First-principles data

Compound	Space group	System	lab value	Method	Remark	Result
Cd2S3Zn	#119	under uniaxial strain of +2% in the [100] direction	-	PBEsol	-	CBM effective mass 0.13 m_0
CHfNTi	#123	-	-	PBE	-	bulk modulus 258 GPa
O5VW	#107	lattice fixed to that of HfWO5	-	revPBE	-	D(E) averaged from about 0.2 eV below to about 0.2 eV above EF 0.341 states/eV per atom; spin polarisation of the electronic states near the Fermi level 90.58 %; largest local spin magnetic moment μ_spin 0.937 μB
Mg3MnO6Zn2	#156	P3m1 atomic arrangement with 12% mixed pairs	-	SevenNet-0 (machine-learned potential)	-	energy difference ΔE with respect to the P3m1 arrangement having 25% dissimilar-atom pairs 0.337 meV atom⁻¹
GaInO6Zn3	#160	under 3 GPa pressure	-	PBEsol	-	cell length a 3.274 angstrom; unit cell dimension c 41.22 angstrom; mass density 6.207 g/cm^3; ⟨dNN⟩ 1.963 angstrom; smallest first-neighbour distance of indium 2.176 angstrom; maximum first-shell bond length around indium 2.180 angstrom
BrFe2P	#166	under 9 GPa pressure	-	revTPSS	doubtful	D(E) averaged from about 0.2 eV below to about 0.2 eV above EF 0.268 states/eV per atom; spin polarisation of the electronic states near the Fermi level -42.26 %
NbWMo2S8	Cm	-	-	PBE+D3(BJ)	-	cell length a 24.51 angstrom; cell parameter along the b axis 3.193 angstrom; unit cell dimension c 5.535 angstrom; mass density 5.707 g/cm^3; ⟨dNN⟩ 2.409 angstrom; β angle of the conventional unit cell 103.0 degrees
GeO8SnTi2	#35	lattice fixed to that of Si2SnGeO8	-	LDA	-	reciprocal of the direction-averaged inverse hole effective mass 1.446 m_0
B1 neodymium monoselenide	-	-	ordered moment 1.57 μB (cubic, for Nd, 4.2 K)	LDA (VWN)	-	D(E) averaged from about 0.2 eV below to about 0.2 eV above EF 5.912 states/eV per atom; Fermi-surface average of vF 0.445 10⁵ m/s; spin polarisation of the electronic states near the Fermi level 95.34 %; largest local spin magnetic moment μ_spin 3.494 μB
BiOS2Sc	#129	-	-	HSE06	doubtful: the k-points may have missed a band edge, or a crossing of bands	computed E_gap 1.15 eV
MnPt6Si	#123	-	-	RPBE	not the ground state	net spin moment 0.00 Bohr magnetons per atom
scandium aluminate	#8	-	-	PBEsol	without LO-TO splitting	top zone-centre optical mode 837 1/cm
CsLiZnF4	P4/mmm	at 8 GPa	-	r²SCAN	-	cell length a 3.910 angstrom; unit cell dimension c 6.389 angstrom; mass density 4.780 g/cm^3; ⟨dNN⟩ 2.092 angstrom; smallest first-neighbour distance of fluorine 1.910 angstrom; maximum first-shell bond length around fluorine 1.955 angstrom
cubic perovskite STO	-	-	band gap 3.2 eV (powder, photoelectrochemical photocurrent spectrum)	GW (G0W0 from LDA)	-	computed E_gap 3.47 eV
Cl6KPb2Rb	#123	-	-	LDA	-	reciprocal of the direction-averaged inverse hole effective mass 0.135 m_0
gamma′-tetracobalt nitride	-	-	a = 3.738 Å	PBE	-	cell length a 3.732 angstrom; mass density 7.978 g/cm^3; ⟨dNN⟩ 2.021 angstrom; smallest first-neighbour distance of nitrogen 1.866 angstrom; maximum first-shell bond length around nitrogen 1.866 angstrom
Mo2Pt2Cu	I4mm	-	-	r²SCAN	-	D(E) averaged from about 0.2 eV below to about 0.2 eV above EF 0.527 states/eV per atom
MoN2Ti3	#5	-	-	PET-OMat-S (machine-learned potential)	-	atomic volume 12.5 Å³ per atom
NiO6Si2Zn	#15	-	-	PBE	-	net spin moment 0.20 Bohr magnetons per atom
LaMnAu2	P4/mmm	-	-	r²SCAN	-	net spin moment 1.07 Bohr magnetons per atom
CdCrTe2	#160	-	-	LDA	-	D(E) averaged from about 0.2 eV below to about 0.2 eV above EF 0.479 states/eV per atom; Fermi-surface average of vF 3.709 10⁵ m/s; spin polarisation of the electronic states near the Fermi level 100 %; largest local spin magnetic moment μ_spin 3.741 μB
Al2GaN4Y	#156	-	-	PET-OMat-S (machine-learned potential)	-	GH 36.22 GPa; E_VRH 100.6 GPa; elastic stiffness constant C11 257.7 GPa; elastic stiffness constant C12 81.46 GPa; elastic stiffness constant C13 101.6 GPa; elastic stiffness constant C33 267.2 GPa
AlGa4P5	#44	(001) in-plane biaxial strain of -2.4%	-	PET-OMat-S (machine-learned potential)	-	atomic volume 20.3 Å³ per atom
zinc selenide	#129	-	ZnSe (F-43m): volume 22.55 Å³/atom (diffraction)	LDA	doubtful: it relaxed to a cell whose proportions differ from the given one's by over 8%	atomic volume 19.5 Å³ per atom
Ruddlesden–Popper Li2Nb2O7Sr	#63	uniaxial ε_[010] = -1.5%, ε⊥ = 0	-	PBEsol	-	energy relative to the unstrained structure 2.762 meV atom⁻¹; stress along the uniaxial loading direction (positive for tension) -4.591 GPa
Pb2ZrTiO6	I4/m	+1% biaxial strain in the (110) plane	-	PET-OMat-S (machine-learned potential)	-	energy relative to the unstrained structure 2.518 meV atom⁻¹; average in-plane stress (tensile positive) 2.932 GPa
MoN2Nb	#187	-	-	MACE-MPA-0 (machine-learned potential)	-	formation energy per atom -0.62 eV atom⁻¹
AgBiP2Te6	-	two-dimensional structure	-	HSE06+D3(BJ)	-	computed E_gap 1.38 eV
FeNiPt2	#47	-	-	SevenNet-l3i5 (machine-learned potential)	-	GH 76.63 GPa; E_VRH 201.7 GPa; Poisson's ratio (Voigt–Reuss–Hill average) 0.316; polycrystalline P-wave velocity 4.303 km s⁻¹; S-wave velocity of the polycrystalline material 2.232 km s⁻¹; Debye temperature ΘD from the average sound velocity 311.5 K
SeSn2Te	-	two-dimensional structure, lattice fixed to that of Ge2SeTe	-	rev-vdW-DF2	-	⟨dNN⟩ 2.882 angstrom; thickness between the outermost atoms 9.253 angstrom; average distance from the Sn site to its first coordination shell 2.920 angstrom
In3P2As	P3m1	-1.5% biaxial strain in the (0001) plane, other dimensions held	-	PBEsol+D3(BJ)	-	computed E_gap 0.20 eV
bcc iron	-	-	C12 141 GPa (α, single crystal), C44 112 GPa (α, single crystal, 293 K, ultrasonic), ordered moment 2.2 μB (for Fe, polarized neutron diffraction), Poisson's ratio 0.3 (polycrystalline average), longitudinal speed of sound 6 km/s (polycrystal, Armco iron, commercial purity), transverse speed of sound 3.25 km/s (298 K, isotropic average from elastic moduli)	PBE	-	elastic stiffness constant C12 152.1 GPa; elastic stiffness constant C44 96.65 GPa; largest local spin magnetic moment μ_spin 2.187 μB; Poisson's ratio (Voigt–Reuss–Hill average) 0.315; polycrystalline P-wave velocity 6.117 km s⁻¹; S-wave velocity of the polycrystalline material 3.181 km s⁻¹